Calculated properties

HSE06 hybrid DFT predicts that eulytine (Bi₄Si₃O₁₂) has a K0 of 56 GPa. optB86b-vdW predicts that alpha-BeSO₄ has a mean atomic volume of 11.5 Å^3/atom. As measured, it has a volume of 11.59 Å³/atom (diffraction). HSE06 hybrid DFT gives cubic Laves phase LaPt₂ a magnetic moment of 0.05 μB per atom. GGA-PBEsol gives rock-salt AgCl (space group Fm3̄m, No. 225) a total (electronic + ionic) dielectric constant of 12.4. Experiment gives it a static permittivity of 12.3 (at 2 MHz).